DFT results

Cd₄MgS₂Se₃ (Imm2) was studied in HSE06, where its computed band gap equals 1.97 eV.
Within AM05, MoNiTi₂ (Fm-3m) (in the Ti₂MoAl lattice) is found to have a computed band gap of 0.00 eV.
Within HSE06, BaIrO₆Sn (P312) (remark: not the ground state) is found to have a computed band gap of 1.29 eV.
Within HSE06, ClMgPSr (P3m1) is found to have a computed band gap of 2.85 eV.
Hf₃O₈Zr (I-42m) was studied in LDA, where its computed band gap equals 4.34 eV.
IrRh₂W (Cmcm) was studied in optB86b-vdW, where its computed band gap equals 0.00 eV.
Within PBEsol, mercury telluride (HgTe) (F-43m) ((110) plane strained biaxially by +1%) is found to have a computed band gap of 0.00 eV. Measurements on unstrained HgTe (F-43m) find a band gap of 0.0 eV (300 K).
nickel monoaluminide (NiAl) (P2₁3) was studied in TPSS, where its computed band gap equals 0.00 eV. In experiments on NiAl (CsCl structure, Pm-3m), the band gap is 0 eV (metallic, no gap).
Within HSE06, As₂Mg (I4₁22) (under 1 GPa) is found to have a computed band gap of 1.53 eV.
Within evGW0@PBEsol, Na2HgSe2 (I4/mmm) (+1.6% biaxial strain in the (001) plane) is found to have a computed band gap of 2.78 eV.
Ag₂AlGaS₄ (I-4) was studied in r2SCAN+rVV10, where its computed band gap equals 2.02 eV.
Within SCAN, HfS₄Se₆Sn₄ (P3m1) (in the Sn₄GeS₄Se₆ lattice) is found to have a computed band gap of 0.87 eV.
Within HSE12s, CGeSi₁₀ (P3m1) (-3% (0001) biaxial strain, out-of-plane dimension fixed) is found to have a computed band gap of 0.15 eV.
Within HSE06, Nb3Mo3IrAl (R3) is found to have a computed band gap of 0.00 eV.
Within HSE06, AuFK₂ (R-3m) (in the Rb₂AuF lattice) is found to have a computed band gap of 2.10 eV.
Ir₂Mo (Cmcm) was studied in HISS, where its computed band gap equals 0.00 eV.
AgAsCs₂ (Cmcm) ((001) plane strained biaxially by +3%) was studied in HISS+SOC, where its computed band gap equals 1.82 eV.
C₄O₆ (P2₁/c) (under 2 GPa) was studied in rev-vdW-DF2, where its computed band gap equals 3.74 eV.
Co₂FeGa (P4/mmm) was studied in PBEsol+DMFT, where its computed band gap equals 0.00 eV. When Co2FeGa (Fm-3m) is measured, the band gap is 0 eV (metallic, no gap).
CdMgSe₃Zn (Cm) was studied in LDA, where its computed band gap equals 1.29 eV.
AgNaSe₄Y₂ (P2/m) (uniaxial strain ε = -3% along [010]) was studied in HLE17, where its computed band gap equals 2.09 eV.
Within r2SCAN+D3(BJ)-ATM, Ba₂O₈Sn₃ (C2/m) is found to have a computed band gap of 2.88 eV.
CsInS₂ (I-4m2) was studied in LMBJ, where its computed band gap equals 2.83 eV.
AgF₆HfK (P312) was studied in r2SCAN, where its computed band gap equals 3.81 eV.